Q: What does HSEsol give for tetragonal LaCoIn₂Bi (space group P4/mmm)?
A: The electronic DOS in a window of about ±0.4 eV centered on the Fermi energy is 0.467 states/eV per atom, the shear modulus (VRH average) is 28.55 GPa, the VRH-averaged elastic modulus E is 75.91 GPa, the c11 is 149.3 GPa, the c12 is 41.06 GPa and the c13 is 40.19 GPa.

Task: estimate the hybrid DFT (HSE06) result for BaSrCuO3 (space group Pmmn) (2 + 2 superlattice).
Answer: electronic DOS in a window of about ±0.4 eV centered on the Fermi energy 0.106 states/eV per atom and spin polarisation in the vicinity of the Fermi level 25.58 %

Q: What does GFN1-xTB (tight binding) give for cubic ordered Si₀.₅Sn₀.₅ (space group F-43m)?
A: The cell volume per atom is 27.5 Å³/atom.

Task: estimate the SevenNet-l3i5 (machine-learned potential) result for cubic perovskite PbSnO3 (space group Pm-3m).
Answer: E_f -1.35 eV atom⁻¹

Q: What does DFT (r2SCAN) give for orthorhombic LuScMn₂Ru₂Ge₄ (space group C222)?
A: The electronic DOS in a window of about ±0.4 eV centered on the Fermi energy is 0.398 states/eV per atom, the spin polarisation in the vicinity of the Fermi level is 6.27 % and the largest on-site spin moment is 3.314 μB.

Task: estimate the rSCAN result for SrLiCuO2 (space group Imma) (1 + 1 superlattice).
Answer: conduction-band effective mass 0.90 m_e

Q: What does PET-OMAD-S+D3(BJ) (machine-learned potential) give for rhombohedral InBiTeSe (space group R3m) ((1,1) superlattice)?
A: The K_0 is 44 GPa.

Task: estimate the DFT (PBEsol) result for L10 TaIr.
Answer: cell volume per atom 15.6 Å³/atom
Experimentally, TaIr (Pmma) has a volume of 15.47 Å³/atom (diffraction).

Task: estimate the PET-OMat-S (machine-learned potential) result for tetragonal MnNi₂Pd₂Cu₃ (space group P4mm) ((1,1) superlattice).
Answer: K_0 142 GPa

Q: What does MACE-MPA-0 (machine-learned potential) give for CaF2-type PtAl₂?
A: The E_f is -0.90 eV atom⁻¹.
Experiment gives it a formation enthalpy of -252 kJ/mol (quoted from the de Boer and Pretorius compilations).

Task: estimate the DFT (LDA) result for 1T-CrTe₂.
Answer: E_f -0.10 eV atom⁻¹

Q: What does PET-OMAD-S (machine-learned potential) give for monoclinic PdAgAuSe (space group C2/m) ((2,2) superlattice)?
A: The K_0 is 94 GPa.

Task: estimate the DFT (r2SCAN) result for Lu3InC (space group Pm-3m) (remark: doubtful: the average over energy may be far from the value at the Fermi level itself, and can even change the other way).
Answer: electronic DOS in a window of about ±0.4 eV centered on the Fermi energy 0.163 states/eV per atom

Q: What does DFT (PBEsol) give for tetragonal TaNbCo (space group P4/nbm) ((2,2) superlattice)?
A: The E_f is -0.23 eV atom⁻¹.

Q: What does mBEEF give for cubic IrPb₂ (space group Fm-3m)?
A: The electronic DOS in a window of about ±0.4 eV centered on the Fermi energy is 0.419 states/eV per atom.

Q: What does rev-vdW-DF2 give for VSe2 (space group R3m)?
A: The magnetic moment is 0.12 μB per atom.